Calculated properties

compound; space group; system; method; remark; result; experimental value
ZnO (zinc oxide); #131; -; LDA; -; lowest optical phonon at the zone centre (negative if imaginary) 113.2 cm⁻¹; -
TaZr2N3 (tantalum zirconium nitride); #139; uniaxial strain ∥ [100]: +4.5%, transverse dimensions constant; r²SCAN; -; "density of states within about 0.2 eV of the Fermi level 0.385 states/eV per atom; uniaxial stress, positive in tension 18.20 GPa"; -
BaNCSCl; P21/m; +3% uniaxial strain along [010], other dimensions held; PBE; -; "energy relative to the unstrained cell 2.401 meV/atom; uniaxial stress, positive in tension 1.170 GPa"; -
alpha-CaF2; -; -; LDA; -; computed band gap 6.95 eV; band gap = 12.0 eV (298 K)
GaBN2; #156; -; MACE-MPA-0 (machine-learned potential); -; bulk modulus 197 GPa; -
ordered In0.75Ga0.25P; #38; +3.38% shear, axes [100] and [010]; r²SCAN; -; computed smallest direct gap 0.905 eV; In0.75Ga0.25P (P63mc): band gap = 1.6 eV (nanostructure, 10 K, photoluminescence assigned to band-to-band emission)
ordered AlP0.5As0.5; #8; -1.6% (001) biaxial strain; GFN1-xTB (tight binding); -; volume 21.0 Å³ per atom; -
Cr2MnSb3 (chromium manganese antimonide); #164; +0.5% (0001) biaxial strain; PBEsol; -; volume 19.2 Å³ per atom; -
Zn3SSeTe; #156; -; SevenNet-0 (machine-learned potential); -; "shear modulus (Hill average) 18.67 GPa; Young's modulus (Hill average) 50.44 GPa; elastic constant C11 84.20 GPa; elastic constant C12 44.42 GPa; elastic constant C13 38.21 GPa; elastic constant C33 97.00 GPa"; -
LiNiO2 (lithium nickel oxide); #123; constrained to the LiTiO2 lattice; LAK; doubtful; net magnetic moment 0.41 μB per atom; -
CuAlNF; #156; -; r²SCAN; doubtful; hole mass (harmonic mean over directions) 3.606 m_e; -
β-SiC; -; -; PBE; without LO-TO splitting; highest zone-center phonon frequency 775 cm⁻¹; highest zone-centre phonon = 797.5 cm⁻¹ (3C (zinc blende), 292 K, FTIR reflectance)
ordered CuIn0.75Ga0.25O2; #164; -; MACE-MPA-0 (machine-learned potential); -; volume 13.6 Å³ per atom; -
γ-TeO2; -; biaxially strained by +2% in the (100) plane, cell otherwise fixed; PBE; -; "mean distance to the nearest neighbour 1.898 Å; shortest distance from O to its first shell of neighbours 1.880 Å; longest distance from O to its first shell of neighbours 2.110 Å"; -
SrCuOS; #6; under uniaxial strain of -1% in the [100] direction; RPBE; -; density of states within about 0.2 eV of the Fermi level 0.374 states/eV per atom; -
K3Cd2Cl7 (potassium cadmium chloride); #139; -1.5% (100) biaxial strain; PBE; -; "lattice constant c 25.57 Å; density 2.764 g/cm³; mean distance to the nearest neighbour 2.754 Å; shortest distance from Cd to its first shell of neighbours 2.542 Å; longest distance from Cd to its first shell of neighbours 2.670 Å; strain normal to the (100) plane 0.969 %"; -